Computed values

## ZrTi3Ge4Si4 (C2)
GGA-PBEsol results
volume: 15.3 Å³/atom

## sudburyite (PdSb) (P6_3/mmc), (10-10) biaxial strain, ε = +3%
MACE-MPA-0 (machine-learned potential) results
volume: 21.6 Å³/atom
measured: unstrained PdSb (P63/mmc): volume = 20.10 Å³/atom (diffraction)

## LuSi2 (P6/mmm), +1% biaxial strain in the (0001) plane
MACE-MPA-0 (machine-learned potential) results
volume: 17.8 Å³/atom
measured: unstrained LuSi2 (P6/mmm): volume = 16.31 Å³/atom (diffraction)

## SnGeSe4 (I-4), +1.5% biaxial strain in the (001) plane
PET-OMat-S+D3(BJ) (machine-learned potential) results
remark: doubtful: it relaxed to a cell whose proportions differ from the given one's by over 8%
volume: 28.2 Å³/atom

## In3NiSn (Cm)
LDA results
volume: 21.5 Å³/atom

## TiFeCoPt (P4mm), uniaxial [110] strain of +1%
PET-OMat-S (machine-learned potential) results
volume: 13.6 Å³/atom

## L12 AuAg3 (Pm-3m)
EAM (force field) results
volume: 16.8 Å³/atom

## Cu4Ag2GaSn (Amm2), (010) biaxial strain, ε = -1%
GGA-PBEsol results
volume: 14.5 Å³/atom

## Co3Pd (P-6m2)
MACE-MPA-0 (machine-learned potential) results
volume: 12.2 Å³/atom

## BiScO3 (Pm-3m)
GGA-PBEsol results
volume: 13.0 Å³/atom
measured: BiScO3 (C2): volume = 13.73 Å³/atom (diffraction)

## SrPt2 (Fd-3m)
GGA-PBEsol results
volume: 19.4 Å³/atom

## Co2PtNiSi4 (Pm)
GFN1-xTB (tight binding) results
remark: doubtful: it relaxed to a cell whose proportions differ from the given one's by over 8%
volume: 13.7 Å³/atom

## VCuCl2F (C2/m), at 1.5 GPa
GGA-PBEsol results
remark: doubtful: it relaxed to a cell whose proportions differ from the given one's by over 8%
volume: 16.4 Å³/atom

## Mg3Zn3SSe5 (Cm)
r²SCAN results
volume: 23.8 Å³/atom

## CoCuAl3 (I4mm)
PET-OMat-S (machine-learned potential) results
volume: 13.3 Å³/atom

## In3GaO6 (R3)
MACE-MPA-0+D3(BJ) (machine-learned potential) results
volume: 12.1 Å³/atom

## CuAl2-type CrSb2 (I4/mcm), spins ferromagnetic
GGA-PBE results
volume: 20.6 Å³/atom
measured: CrSb2 (Pnnm): volume = 22.59 Å³/atom (diffraction)

## YSc2In3N6 (C2/m), (010) biaxial strain, ε = +0.5%
PET-MAD-S 1.6 (machine-learned potential) results
volume: 12.6 Å³/atom

## Al3V3N8 (R-3m)
GGA-PBE results
volume: 9.8 Å³/atom

## Ca2TiSiO6 (Fm-3m), +3% biaxial strain in the (001) plane
r²SCAN results
volume: 10.6 Å³/atom
measured: unstrained Ca2TiSiO6 (Fm-3m): volume = 10.17 Å³/atom (diffraction)

## AuIn (R-3m)
GGA-PBEsol results
volume: 21.6 Å³/atom

## HfTi2NbN4 (Pmm2)
MACE-MPA-0 (machine-learned potential) results
volume: 10.5 Å³/atom

## Na2Cu4S3 (C2/m), (010) biaxial strain, ε = -1.2%
GGA-PBEsol results
volume: 15.8 Å³/atom
measured: unstrained Na2Cu4S3 (C2/m): volume = 16.50 Å³/atom (diffraction)

## HfTi5C2N2 (C2)
r²SCAN results
volume: 12.0 Å³/atom